Calculated properties

As measured, Au2InGa2 (P63/mmc) has a = 4.205, c = 12.967 Å (powder X-ray diffraction). When Au2InGa2 in P6_3/mmc is calculated with DFT (r2SCAN), the a is 4.242 Å, the unit-cell edge length c is 12.97 Å, the crystal density is 10.65 g cm⁻³, the average distance from each atom to its closest neighbor is 2.664 Å and the minimum nearest-neighbour distance is 2.616 Å.
When SnSeO4 in Pnma is calculated with DFT-PBEsol, the formation enthalpy is -0.92 eV/atom.
We ran DFT-PBEsol on the (11-20) surface plane of SnGe in P6_3mc (H-terminated 4.3 Å slab) and found that its slab thickness between the outermost non-H nuclei is 2.104 Å and its d_min (non-H atoms only) is 2.608 Å.
We ran DFT (LDA) on the (11-20) surface of CoCu in P-6m2 (4.9 Å film) and found that its D(E) averaged from about 0.2 eV below to about 0.2 eV above EF is 1.175 states/eV per atom, its near-EF spin polarization is -66.78 % and its maximum spin magnetic moment on a single atom is 1.724 μ_B.